## strontium bismuth oxide SrBi$_{2}$O$_{6}$ (P-31m)
r2SCAN results
calculated minimum direct band gap: 2.01 eV

## Mg(CN)$_{2}$ (P-43m)
r2SCAN results
calculated minimum direct band gap: 7.05 eV

## magnesium cadmium oxide Mg$_{4}$CdO$_{5}$ (C2/m)
HSE06 results
calculated minimum direct band gap: 4.88 eV

## hexagonal YGaO$_{3}$ (P6$_{3}$cm)
HSE06 results
calculated minimum direct band gap: 4.76 eV

## LaSeBr (R-3m)
HSE06 results
calculated minimum direct band gap: 3.57 eV

## Pb$_{3}$I$_{4}$Br$_{2}$ (R-3m)
HSE06 results
calculated minimum direct band gap: 2.96 eV

## RbLiZnO2 (I-4m2)
HSE06 results
calculated minimum direct band gap: 4.03 eV

## lithium magnesium niobium oxide LiMg$_{3}$NbO$_{6}$ (C2)
r2SCAN+rVV10 results
calculated minimum direct band gap: 3.83 eV

## Ra3BiBO3 (P63/mmc)
r2SCAN+rVV10 results
calculated minimum direct band gap: 1.88 eV

## barium magnesium bismuth oxide Ba$_{2}$Mg$_{2}$Bi$_{2}$O (I4/mmm)
HSE06 results
calculated minimum direct band gap: 0.49 eV

## zinc metaborate (I-4)
HSE06 results
calculated minimum direct band gap: 7.35 eV

## zinc-blende indium phosphide (F-43m)
HSE06 results
calculated minimum direct band gap: 1.42 eV
observed: band gap = 1.35 eV (sphalerite, at Γ)

## Na$_{2}$SiTeO$_{6}$ (P-1)
HSE06 results
calculated minimum direct band gap: 4.55 eV

## cesium cadmium tin oxide Cs$_{2}$CdSnO$_{4}$ (I-4)
HSE06 results
calculated minimum direct band gap: 3.38 eV

## Cs2SeBr6 (Fm-3m)
HSE06 results
calculated minimum direct band gap: 2.76 eV

## VO(BO$_{3}$) (P3)
r2SCAN results
calculated minimum direct band gap: 3.79 eV

## Th$_{2}$COSe (P3m1)
HSE06 results
calculated minimum direct band gap: 2.40 eV

## calcium bismuth bromide Ca$_{3}$BiBr$_{3}$ (Pm-3m)
HSE06 results
calculated minimum direct band gap: 2.40 eV

## silver nitrate (R-3c)
HSE06 results
calculated minimum direct band gap: 3.46 eV

## NiAs-type magnesium telluride (P6$_{3}$/mmc)
r2SCAN results
calculated minimum direct band gap: 2.73 eV
observed: MgTe (F-43m): band gap = 3.6 eV

## Sr$_{2}$SiSe$_{4}$ (P2$_{1}$)
HSE06 results
calculated minimum direct band gap: 3.36 eV

## CsScF3 (R-3m)
r2SCAN+rVV10 results
calculated minimum direct band gap: 0.64 eV

## Pb2MnO6 (P312)
r2SCAN+U results
calculated minimum direct band gap: 0.72 eV

## K2CoIrS4 (P2/m)
r2SCAN+rVV10 results
calculated minimum direct band gap: 0.96 eV

## niobium dioxide bromide (P4mm)
HSE06 results
calculated minimum direct band gap: 2.80 eV

## NaGe$_{3}$P$_{3}$ (Pmc2$_{1}$)
HSE06 results
calculated minimum direct band gap: 2.07 eV

## Cs2Li3InS4 (P4222)
r2SCAN results
calculated minimum direct band gap: 3.46 eV

## α-germanium monosulfide
HSE06 results
calculated minimum direct band gap: 1.77 eV
observed: smallest direct gap = 1.6 eV (single crystal, room-temperature absorption)

## Tl$_{2}$AlBS$_{4}$ (C2)
r2SCAN results
calculated minimum direct band gap: 2.70 eV

## BaZnO2 (P3121)
HSE06 results
calculated minimum direct band gap: 4.00 eV

## sodium zinc phosphide NaZnP (P4/nmm)
HSE06 results
calculated minimum direct band gap: 1.78 eV

## SrBe2N2 (P-3m1)
r2SCAN results
calculated minimum direct band gap: 2.33 eV